| Compound | Symmetry | Case | Functional | Result | experiment |
|---|---|---|---|---|---|
| C2 Hf1 Ti1 | C2/m | Nb on the Ti site (Nb_Ti), x_Nb = 25% | PBEsol | lattice constant a 10.50 Å; lattice constant b 3.169 Å; c-axis lattice parameter 5.484 Å; average distance from the impurity site to the 6 nearest atoms 2.229 Å; relative change in volume per atom 1.011 % | - |
| Cr1 Mo1 N2 | P6₃/mmc | Ti on the Mo site (Ti_Mo), x_Ti = 25% | PBEsol | lattice constant a 2.739 Å; c-axis lattice parameter 10.79 Å; average distance from the impurity site to the 6 nearest atoms 2.120 Å; relative change in volume per atom -0.698 % | - |
| w-BN | - | zinc on the boron site, sublattice concentration 1/18 | PBEsol | lattice constant a 2.576 Å; c-axis lattice parameter 4.275 Å; average distance from the impurity site to the 4 nearest atoms 1.832 Å; relative change in volume per atom 4.381 % | - |
| Li1 Pd2 Tl1 | I4/mmm | Pb on the Tl site (Pb_Tl), 1-in-8 replacement | PBE | lattice constant a 4.184 Å; c-axis lattice parameter 7.615 Å; average distance from the impurity site to the 12 nearest atoms 2.879 Å; relative change in volume per atom 0.207 % | - |
| Si3C2Ge | Imm2 | - | PBEsol | lattice constant a 3.202 Å; lattice constant b 10.13 Å; c-axis lattice parameter 4.818 Å | - |
| Ba2 Cu2 P1 Sb1 | P-6m2 | Ge on the Sb site (Ge_Sb), 1-in-4 replacement | PBEsol | lattice constant a 4.319 Å; c-axis lattice parameter 9.382 Å; average distance from the impurity site to the 3 nearest atoms 2.369 Å; relative change in volume per atom -1.351 % | - |
| ZrGe₂ (zirconium digermanide) | Cmcm | - | PBEsol | lattice constant a 3.792 Å; lattice constant b 14.88 Å; c-axis lattice parameter 3.771 Å; crystal density 7.385 g/cm³; ⟨d_NN⟩ 2.675 Å; minimum interatomic distance 2.597 Å | a = 3.789, b = 14.975, c = 3.761 Å (diffraction, on the paper's own axes) |
| Al5 Ga1 N5 P1 | P3m1 | Cd on the Al site (Cd_Al) (site 2 of 5), 1-in-15 replacement | LDA | lattice constant a 3.198 Å; c-axis lattice parameter 16.01 Å; average distance from the impurity site to the 4 nearest atoms 2.194 Å; relative change in volume per atom 2.217 % | - |
| Al4 As3 P1 | Pmm2 | Sn on the As site (Sn_As) (site 2 of 2), 1-in-12 replacement | r2SCAN | lattice constant a 3.995 Å; lattice constant b 8.019 Å; c-axis lattice parameter 5.653 Å; average distance from the impurity site to the 4 nearest atoms 2.605 Å; relative change in volume per atom 1.808 % | - |
| Pb2 S3 Se3 Sn4 | Pm | - | PBE | lattice constant a 7.361 Å; lattice constant b 4.246 Å; c-axis lattice parameter 10.51 Å | - |
| Ge1 N8 Si5 | I-4 | Al on the Si site (Al_Si) (site 1 of 2), 1-in-10 replacement | PBEsol | lattice constant a 6.538 Å; c-axis lattice parameter 6.570 Å; average distance from the impurity site to the 4 nearest atoms 1.859 Å; relative change in volume per atom 1.518 % | - |
| Al1 C1 Hf1 Nb1 | P-3m1 | Sc on the Hf site (Sc_Hf), x_Sc = 25% | r2SCAN | lattice constant a 3.185 Å; c-axis lattice parameter 14.20 Å; average distance from the impurity site to the 3 nearest atoms 2.277 Å; relative change in volume per atom 0.676 % | - |
| cubic cobalt diselenide | Pa-3 | - | PBE | lattice constant a 5.840 Å | a = 5.859 Å |
| Ba1 Ga2 Zn2 | P4/nmm | - | PBE | lattice constant a 4.516 Å; c-axis lattice parameter 11.12 Å; crystal density 5.966 g/cm³; ⟨d_NN⟩ 2.832 Å; minimum interatomic distance 2.659 Å | - |
| calcite-type indium borate | - | N on the O site (N_O), 1-in-24 replacement | r2SCAN | lattice constant a 4.853 Å; c-axis lattice parameter 15.54 Å; mean nearest-neighbor distance d_NN of the dopant site 1.452 Å; relative change in volume per atom 0.587 % | - |
| In1 N4 Sc3 | Pmmm | Ga on the In site (Ga_In), 1-in-4 replacement | PBEsol | lattice constant a 3.188 Å; lattice constant b 4.505 Å; c-axis lattice parameter 6.332 Å; average distance from the impurity site to the 6 nearest atoms 2.207 Å; relative change in volume per atom -1.593 % | - |
| ZrO₂ (zirconium dioxide) | Ccce | Y on the Zr site (Y_Zr), 12.5% Y doping, +1.5% biaxial strain in the (110) plane | PBE | lattice constant a 5.125 Å; lattice constant b 5.200 Å; c-axis lattice parameter 5.359 Å; average distance from the impurity site to the 4 nearest atoms 2.270 Å; relative change in volume per atom 1.106 % | - |
| Ge1 Pt2 Si1 | P2₁/c | - | PBEsol | lattice constant a 5.679 Å; lattice constant b 6.005 Å; c-axis lattice parameter 9.246 Å; crystal density 13.08 g/cm³; ⟨d_NN⟩ 2.436 Å; conventional unit cell angle β 127.8 degrees | - |
| C4 Ge1 Si4 Sn1 | R3m | B on the C site (B_C) (site 3 of 4), x_B = 25% | r2SCAN | lattice constant a 3.327 Å; c-axis lattice parameter 42.98 Å; average distance from the impurity site to the 4 nearest atoms 2.023 Å; relative change in volume per atom 4.738 % | - |
| Mo1 S3 Se1 W1 | P3m1 | vanadium on the W site, 1-in-4 replacement | r2SCAN+D3(BJ) | lattice constant a 3.206 Å; c-axis lattice parameter 12.35 Å; average distance from the impurity site to the 6 nearest atoms 2.362 Å; relative change in volume per atom -1.091 % | - |
| AgNO₂ (silver nitrite) | Imm2 | S on the N site (S_N), 1-in-8 replacement | r2SCAN+D3(BJ) | lattice constant a 3.197 Å; lattice constant b 6.355 Å; c-axis lattice parameter 5.197 Å; average distance from the impurity site to the 2 nearest atoms 1.512 Å; relative change in volume per atom 1.272 % | - |
| Ag3 Au1 | P6₃/mmc | - | PBE | lattice constant a 5.858 Å; c-axis lattice parameter 4.814 Å; crystal density 12.09 g/cm³; ⟨d_NN⟩ 2.929 Å; minimum interatomic distance 2.928 Å | - |
| Al6 As1 P4 Sb1 | Cm | - | PBEsol | lattice constant a 6.876 Å; lattice constant b 11.91 Å; c-axis lattice parameter 6.875 Å; crystal density 3.017 g/cm³; ⟨d_NN⟩ 2.397 Å; conventional unit cell angle β 109.4 degrees | - |
| Co1 Ni1 Si4 | R-3m | Ge on the Si site (Ge_Si) (4-fold site), x_Ge = 25% | r2SCAN | lattice constant a 3.812 Å; c-axis lattice parameter 18.80 Å; average distance from the impurity site to the 4 nearest atoms 2.358 Å; relative change in volume per atom 4.005 % | - |
| Ge3 N8 Si3 | C2 | Ga on the Ge site (Ga_Ge) (site 2 of 2), 1-in-6 replacement | LDA | lattice constant a 9.303 Å; lattice constant b 6.641 Å; c-axis lattice parameter 6.541 Å; average distance from the impurity site to the 4 nearest atoms 1.877 Å; relative change in volume per atom 0.736 % | - |
| Al1 Ga1 O3 | R3 | - | PBE | lattice constant a 4.996 Å; c-axis lattice parameter 13.64 Å | - |
| CaC2-type LuC2 | I4/mmm | - | PBEsol | lattice constant a 3.510 Å; c-axis lattice parameter 5.993 Å; crystal density 8.948 g/cm³; ⟨d_NN⟩ 1.652 Å; minimum interatomic distance 1.306 Å | a = 3.563, c = 5.964 Å (CaC2 type, 297 K, neutron diffraction), density 8.728 g/cm³ (X-ray) |
| Co2 Ir1 Pt3 | P-3m1 | - | PBEsol | lattice constant a 2.695 Å; c-axis lattice parameter 12.94 Å | - |
| Nb1 S1 Se1 | P6₃mc | - | PBE+D3(BJ) | lattice constant a 3.358 Å; c-axis lattice parameter 12.28 Å; crystal density 5.651 g/cm³; ⟨d_NN⟩ 2.505 Å; average layer spacing d_avg 6.138 Å | - |
| Ge1 N4 Si1 Sn1 | Cm | Bi on the Sn site (Bi_Sn), 1-in-4 replacement | PBE | lattice constant a 10.35 Å; lattice constant b 6.054 Å; c-axis lattice parameter 6.007 Å; average distance from the impurity site to the 6 nearest atoms 2.239 Å; relative change in volume per atom 2.618 % | - |
| C12 Cd1 Li1 | P6/mmm | - | PBEsol | lattice constant a 4.285 Å; c-axis lattice parameter 10.65 Å | - |
| Si1 Sn1 | R-3m | - | PBE | lattice constant a 4.236 Å; c-axis lattice parameter 21.45 Å; crystal density 4.386 g/cm³; ⟨d_NN⟩ 2.574 Å; minimum pair distance r_min (H atoms omitted) 2.529 Å | - |